DFT results

GGA-PBEsol run on HfSiO4 (Cmmm) finished: atomic volume = 10.2 Å³/atom; vs lab value: HfSiO4 (I41/amd): volume 10.73 Å³/atom (diffraction)